First-principles data

Calculations on PbFCl-type barium bromide fluoride with r2SCAN yield a volume per atom of 25.5 Å3/atom. In experiments on BaBrF (P4/nmm), the volume is 25.20 Å³/atom (diffraction). With r2SCAN, we obtain for pentabismuth heptaoxide nitrate (P21/c) a mass per unit volume of 7.60 g/cc, an energy relative to the most stable decomposition products of -39 meV per atom and an E_coh of 3.91 eV per atom.